HISS run on Zn4Te3S in R3m finished: HISS-predicted energy gap = 1.75 eV, offset of the lowest direct gap above the band gap calculated with HISS = 0.00 eV
r2SCAN+rVV10 run on BaYCuS₃ in Cmcm, (130) slab finished: ionisation energy = 4.05 eV
r²SCAN run on NiAs-type scandium monotelluride, (101̄0) slab finished: vacuum work function = 3.72 eV
HSE06 run on ZnAl₂GeN₄ in Pmn2₁ finished: computed energy band gap = 4.42 eV
r2SCANh run on SrCa3Hf4O12 in Pm finished: formation energy = -3.66 eV atom⁻¹
r²SCAN run on SrCu₂GeS₄ in P3₂21 finished: G = 33 GPa, Young's modulus E = 85 GPa
PBEsol run on Fe₈Ni in I4/mmm finished: average transport spin polarization P (phonon scattering only) = 76 %, largest phonon-limited transport spin polarisation along any direction = 76 %, magnitude of the mean phonon-limited current spin polarization = 76 %, electrical resistivity due to phonon scattering at 300 K along the least resistive direction = 9.14 micro-ohm cm
r2SCAN+rVV10 run on InBi in Fm-3m finished: bulk modulus K = 51 GPa
PBEsol run on Y₂MgGa₂ in P4/mbm finished: ρ_calc = 5.02 g/cm³, E_hull (compound itself excluded from the hull) = 6 meV/atom, N(E_F) = 0.67 per eV per atom
r2SCAN+rVV10, with independent particles run on KNd₃Te₄ in P6₃/mmc finished: Im(ñ) of the film at 193 nm = 1.76, 193 nm refractive index (RI) of the film = 1.77
r2SCAN+rVV10 run on NaCdBi in Pnma finished: ρ_calc = 6.78 g/cm³, E_hull (compound itself excluded from the hull) = 14 meV/atom, atomization energy per atom = 1.99 eV atom⁻¹, N(E_F) = 0.03 per eV per atom
r2SCAN, from the optical spectrum run on Nb₇Mo₅ in Cmmm finished: free-carrier plasma frequency ω_p = 7.42 eV
r2SCAN+rVV10 run on Cu₂HgGeTe₂Se₂ in C2 finished: volume = 25.4 Å^3/atom
perturbation theory (r2SCAN) run on rhombohedral aluminum carbide finished: electronic relative permittivity ε_el provided to AMSET = 7.2
r²SCAN run on L12 ScGa3 in Pm-3m finished: G = 42 GPa, Young's modulus E = 108 GPa
r2SCAN+rVV10 run on Sc₃Sb₂Se in Immm finished: total magnetic moment per atom = 0.00 Bohr magnetons per atom
r2SCAN+rVV10 run on CaGe₃Se₄ in Pm finished: ρ_calc = 4.94 g/cm³, E_hull (compound itself excluded from the hull) = 65 meV/atom, atomization energy per atom = 3.85 eV atom⁻¹
r2SCAN+U run on Ca2FeMoO6 in P21/c finished: largest atomic magnetic moment = 3.45 μ_B, μ_0M = 0.00 T, FM stabilisation energy against the most favourable competing order = -8 meV per magnetic atom; vs observed: ordered moment = 4 μB (for Fe, neutron diffraction), saturation moment per atom = 0.36 μB (B-site ordered monoclinic double perovskite, ceramic, 5 K, SQUID magnetometry)
r²SCAN run on Sc₅SiTe₄ in I4/m finished: bulk modulus K = 64 GPa
r2SCAN+rVV10 run on Hf₂(CN₂)N₂ in P3̄m1 finished: computed smallest direct gap = 3.08 eV
Boltzmann equation in r2SCAN+U run on MgFeGaO₄ in P4₁22, temperature: 300 finished: mean fractional phonon linewidth ⟨Γ/ω⟩ at T = 300 K from r²SCAN+U = 1.0 %, relative contribution of phonon coherences to the lattice thermal conductivity at 300 K (BTE, r2SCAN+U) = 2.01 %
r²SCAN run on Ta₃Al₂C in P4₁32, (221) slab finished: specific surface energy = 2.55 J/m²
an optimally tuned hybrid (PBE-based, with a spin-orbit correction) run on CdInSbTe in R3m finished: computed E_g,dir − E_g,fund (OT hybrid functional) = 0.00 eV
AMSET without the carriers' screening of phonons (r2SCAN's bands fitted to HSE06's, with spin-orbit coupling) run on Cu2S in P43212 finished: μ_n at 300 K from AMSET = 392 cm²/(V s), maximum n-type power factor at 300 K (AMSET) = 9.0 μW/(cm K²), AMSET-predicted Seebeck coefficient α at 300 K for 10¹⁹ cm⁻³ electron doping = -163 μV/K, peak n-type ZT at 300 K with an assumed lattice thermal conductivity = 0.22, AMSET electron mobility along the second-best axis at 300 K = 388 cm²/(V s), polar optical phonon scattering rate of electrons in the pure crystal at 300 K = 14.6 per ps
r²SCAN run on Ba₂Fe₂OS₂F₂ in I4/mmm finished: formation energy = -2.36 eV atom⁻¹
G0W0 with spin-orbit coupling run on ordered Mg₀.₅Cd₀.₅SnP₂ in I4̄ finished: computed energy band gap = 1.72 eV
strained cells' stresses (r2SCAN) run on ordered CuAlTe₀.₅Se₁.₅ in C2 finished: longitudinal elastic constant c_l (input to AMSET) = 107 GPa
r²SCAN run on Y₂SiSe in I4₁/amd finished: ρ_calc = 4.79 g/cm³, E_hull (compound itself excluded from the hull) = 11 meV/atom, atomization energy per atom = 5.40 eV atom⁻¹, N(E_F) = 0.13 per eV per atom
r²SCAN run on Li₂BeGeSe₄ in I4̄ finished: G = 21 GPa, Young's modulus E = 55 GPa
AMSET without the carriers' screening of phonons (r2SCAN's bands fitted to HSE06's, with spin-orbit coupling) run on LaRhSe₃ in Pnma finished: relative contribution of polar optical phonons to electron scattering in the pure crystal at 600 K = 97 %, best-to-worst-axis S²σ ratio at 600 K from AMSET, at the electron concentration that maximizes the best-axis S²σ = 2.2, (S²σ)_max along the best-performing axis (n-type, T = 600 K, AMSET) = 43.7 μW/(cm K²), electrical conductivity at an electron concentration of 10¹⁹ cm⁻³ and 600 K (AMSET) = 29 S/cm, μ_n from AMSET at 600 K and 10¹⁹ electrons/cm³ = 18 cm²/(V s)
r²SCAN run on AgMg₂AlTe₄ in I4̄2m finished: r2SCAN-BTE κ_l ∥ a at 300 K = 2.91 W m⁻¹ K⁻¹, BTE-calculated b-direction phonon thermal conductivity κ_ph at 300 K in r2SCAN = 2.91 W m⁻¹ K⁻¹, κ_L along c at 300 K (r2SCAN-BTE) = 2.92 W m⁻¹ K⁻¹, MFP below which phonons contribute 50% of κ_lat at 300 K (r²SCAN, BTE) = 108.0 nm, average LTC at 300 K excluding isotope scattering, from r2SCAN Boltzmann transport calculations = 2.94 W m⁻¹ K⁻¹, r2SCAN BTE 4ph share of heat-carrying phonon scattering at T = 300 K = 22.2 %
r2SCAN+rVV10 run on ordered ZnSnSb₁.₅As₀.₅ in C2, (110) slab (remark: may be polar) finished: specific surface energy = 0.73 J/m²